Simulation summary

Crystal & Space group & System & Method & Remark & Result & observed \\
\hline
monoclinic BaAl$_2$ZrO$_6$ & P2$_1$/m & under 6 GPa & GLLB-SC & - & calculated bandgap energy 5.02 eV & - \\
orthorhombic TiTaAl$_2$ & Amm2 & - & PET-MAD-S 1.6 (machine-learned potential) & - & Hill-averaged shear modulus G$_H$ 44.54 GPa; Young's modulus (Voigt–Reuss–Hill average) 119.5 GPa & - \\
tetragonal Li$_2$TaNbO$_6$ & P4/mmm & - & PBE & doubtful: it includes the strain energy of another functional's geometry & ΔE$_f$ -2.47 eV per atom & - \\
2H-SiC & P63mc & started as wurtzite & PBE & doubtful: it includes the strain energy of another functional's geometry & E − E(P63mc) 4.23 meV atom⁻¹ & - \\
monoclinic Hf$_2$TiGeO$_8$ & Cm & biaxial ε$_∥$ = -0.5%, (001) plane & PBEsol & - & energy relative to the unstrained structure 0.705 meV atom⁻¹; average in-plane normal stress (+ tensile, − compressive) -1.557 GPa & - \\
Ta3WVC5 & Imm2 & -1% biaxial strain in the (001) plane & PBEsol & - & unit cell dimension a 3.058 Å; b 4.329 Å; unit cell dimension c 15.58 Å; ρ$_{calc}$ 13.49 g/cm³; mean NN distance 2.154 Å; minimum first-shell coordination distance d$_{min}$ of C 2.126 Å & - \\
CsCl-type RuSi & Pm-3m & - & PBEsol & - & V/N 12.3 Å³ per atom & - \\
ilmenite cadmium metastannate & - & under 3 GPa & HSE06@PBE & - & calculated bandgap energy 2.85 eV & CdSnO3 (ilmenite, R-3) at ambient pressure: band gap = 3.07 eV \\
triclinic Al$_2$Ge$_4$O$_{11}$ & P-1 & uniaxial strain ∥ [010]: -0.5% & PET-OMat-S+D3(BJ) (machine-learned potential) & - & V/N 13.9 Å³ per atom & - \\
Os & P63/mmc & +3% biaxial strain in the (11-20) plane & r2SCAN & - & frequency of the lowest Γ-point optical mode (negative values denote imaginary frequencies) 148.3 cm^-1 & - \\
cubic cesium germanium tribromide & Pm-3m & - & HSE06 & - & calculated bandgap energy 1.04 eV & - \\
KFe2F5 & C2/c & - & PBE+U & - & magnetic moment per atom 0.00 Bohr magnetons per atom & - \\
tetragonal CoRh & P4/mmm & under 6 GPa & CHGNet 0.3.0 (machine-learned potential) & - & V/N 12.2 Å³ per atom & - \\
tetragonal CdTiO$_2$S & P4/mmm & - & MACE-MPA-0 (machine-learned potential) & - & Hill-averaged shear modulus G$_H$ 56.74 GPa; Young's modulus (Voigt–Reuss–Hill average) 146.5 GPa; elastic stiffness c11 351.4 GPa; elastic stiffness c12 98.78 GPa; elastic stiffness c13 29.60 GPa; elastic stiffness c33 148.7 GPa & - \\
GaN & P63/mmc & at 3 GPa & GW (G0W0 from PBE) & - & calculated bandgap energy 2.37 eV & GaN (wurtzite, P63mc) at ambient pressure: band gap = 3.4 eV (optical) \\
2H-aluminum nitride & - & uniaxial strain ∥ [0001]: +2% & PBEsol & - & V/N 10.6 Å³ per atom & unstrained AlN (P63mc): volume = 10.43 Å³/atom (diffraction) \\